Task: estimate the PBEsol result for tetragonal SrPbRu2O6 (space group I-42m).
Answer: mean atomic volume 12.0 Å^3/atom

Q: What does PBE give for trigonal ZrSiO4 (zirconium(IV) silicate) (space group P-3m1)?
A: The mean atomic volume is 22.9 Å^3/atom.
When ZrSiO4 (I41/amd) is measured, the volume is 10.90 Å³/atom (diffraction).

Task: estimate the PBEsol result for trigonal ordered W0.5Mo0.5N (space group P-3m1).
Answer: mean atomic volume 9.9 Å^3/atom

Q: What does GFN1-xTB (tight binding) give for trigonal ZrV5CN5 (space group P3m1) (+2% biaxial strain in the (0001) plane) (remark: doubtful: it relaxed to a cell whose proportions differ from the given one's by over 8%)?
A: The mean atomic volume is 8.9 Å^3/atom.

Q: What does PET-OMat-S (machine-learned potential) give for Zr3Al3C5 (space group P63/mmc) (-1% uniaxial strain along [1-100])?
A: The mean atomic volume is 12.2 Å^3/atom.

Task: estimate the PBE+D3(BJ) result for hexagonal ordered W0.5Mo0.5SSe (space group P-6m2) (+2.4% biaxial strain in the (0001) plane).
Answer: mean atomic volume 19.3 Å^3/atom

Q: What does PBE give for VFe2Sn (space group I4/mmm) (+1% biaxial strain in the (100) plane)?
A: The mean atomic volume is 13.8 Å^3/atom.
Experiment gives unstrained VFe2Sn (Fm-3m) a volume of 13.23 Å³/atom (diffraction).

Task: estimate the PBE+D3(BJ) result for SnCuO2 (space group P4mm) (at 4 GPa).
Answer: mean atomic volume 13.4 Å^3/atom